Computed values

Task: estimate the PBE0@PBE result for LaLuO3 in P3m1.
Answer: calculated band gap Eg 6.73 eV
As measured, LaLuO3 (Pnma) has an optical gap of 5.6 eV (at an unstated temperature, on a single crystal).

Q: What does BLYP give for AlTi in P-6m2?
A: The calculated band gap Eg is 0.00 eV.
Experiment gives AlTi (P4/mmm) a band gap of 0 eV (metallic, no gap).

Task: estimate the LDA result for the (100) surface plane of Cu3Sc in I4/mmm (5.9 Å film).
Answer: calculated band gap Eg 0.00 eV

Q: What does HSE06@PBE give for a sheet of Ga3In3S2Se4?
A: The calculated band gap Eg is 2.65 eV.

Task: estimate the HSE06@PBE result for the (110) surface plane of O2PbSn in Imma (3.9 Å film).
Answer: calculated band gap Eg 2.22 eV

Task: estimate the PBE result for the (001) surface plane of Mg2O3Zn in Immm (9.1 Å film).
Answer: calculated band gap Eg 1.35 eV

Task: estimate the PBE result for LaNaNi2O4 in Amm2.
Answer: calculated band gap Eg 0.00 eV

Q: What does r2SCANh give for SrCd2P2 in C2/m?
A: The calculated band gap Eg is 1.82 eV.
When SrCd2P2 (P-3m1) is measured, the band gap is 1.29 eV (a direct gap, at 298 K, by photoluminescence, on a powder).

Task: estimate the PBE0@PBE result for a sheet of ordered SnS0.5Se0.5 in Pmc21 (1 layer).
Answer: calculated band gap Eg 2.26 eV

Q: What does PBEsol give for cubic SrSnO3 in Pm-3m?
A: The calculated band gap Eg is 1.30 eV.
When SrSnO3 (Pnma) is measured, the band gap is 3.93 eV.

Q: What does rVV10 give for a sheet of BrY in P-3m1 (2 layers)?
A: The calculated band gap Eg is 0.00 eV.

Task: estimate the HSE06@PBE result for ordered In0.5Al0.375Ga0.125P in P3m1.
Answer: calculated band gap Eg 2.07 eV

Task: estimate the PBE result for the (001) surface of Na4SnS4 in P-421c (3.5 Å film).
Answer: calculated band gap Eg 2.13 eV
When bulk Na4SnS4 (tetragonal, second modification) is measured, the band gap is 3.25 eV.

Q: What does PBE+D3 give for the (0001) surface of beta-Ge3N4 in P63/m (7.7 Å film)?
A: The calculated band gap Eg is 0.80 eV.

Task: estimate the LDA result for the (11-20) surface plane of CdHg2S3 in P3m1 (4.2 Å film).
Answer: calculated band gap Eg 1.50 eV

Q: What does GW (G0W0 from PBE) give for BeTe in F-43m?
A: The calculated band gap Eg is 2.70 eV.
Measurements on BeTe (F-43m) find a band gap of 2.8 eV (indirect).

Task: estimate the r2SCAN result for Sn2GeSi in R3m.
Answer: calculated band gap Eg 0.24 eV

Q: What does LDA give for a sheet of NbS4Sn in P2/m (1 layer)?
A: The calculated band gap Eg is 0.00 eV.

Task: estimate the revPBE result for the (010) surface of Mn3S2Se in Immm (7.3 Å film).
Answer: calculated band gap Eg 0.00 eV

Q: What does HSE06@PBE give for the (001) surface plane of beta-P2Zn in P21/c (3.7 Å film)?
A: The calculated band gap Eg is 1.45 eV.
As measured, bulk P2Zn (beta, monoclinic, P21/c) has a band gap of 1.6 eV (exciton optical spectroscopy).

Task: estimate the r2SCAN+SOC result for a (11-20) film of BPTa2 (about 8 Å thick (on the ordered crystal's own axes), with Al for the outermost B).
Answer: calculated band gap Eg 0.00 eV

Q: What does HSEsol give for the (110) surface plane of zinc-blende TeZn (8.7 Å film)?
A: The calculated band gap Eg is 2.54 eV.
Experiment gives bulk TeZn (F-43m) a band gap of 2.26 eV (298 K).

Q: What does PBE give for the (010) surface plane of ordered Cd0.75Zn0.25Se0.5Te0.5 in Cm (6.6 Å film)?
A: The calculated band gap Eg is 1.49 eV.

Q: What does PBE give for the (100) surface plane of ordered Hf0.8Ti0.2C in C2/m (9.3 Å film)?
A: The calculated band gap Eg is 0.00 eV.

Q: What does LDA give for the (010) surface plane of Cu2InLaO4 in C2/m (5.5 Å film)?
A: The calculated band gap Eg is 0.91 eV.

Task: estimate the LDA result for a sheet of PtSTe in P3m1 (2 layers).
Answer: calculated band gap Eg 0.00 eV

Q: What does LDA give for a sheet of HSi3 (with F for the outermost H)?
A: The calculated band gap Eg is 0.54 eV.

Task: estimate the HSE06@PBE result for AgLiCl2 in R-3m.
Answer: calculated band gap Eg 4.15 eV

Task: estimate the PBE result for a (111) film of Mo (about 13 Å thick, with In for the outermost Mo).
Answer: calculated band gap Eg 0.00 eV

Task: estimate the HSE06 result for a sheet of Al3Ga2InSe5Te.
Answer: calculated band gap Eg 2.78 eV

Task: estimate the PBE result for the (11-20) surface of ScTlS2 in P63/mmc (9.5 Å film).
Answer: calculated band gap Eg 1.46 eV
Experimentally, bulk ScTlS2 (P63/mmc) has a band gap of 1.51 eV (optical).

Q: What does optB88-vdW give for the (100) surface plane of AgPd2Ti in Pmmn (9.2 Å film)?
A: The calculated band gap Eg is 0.00 eV.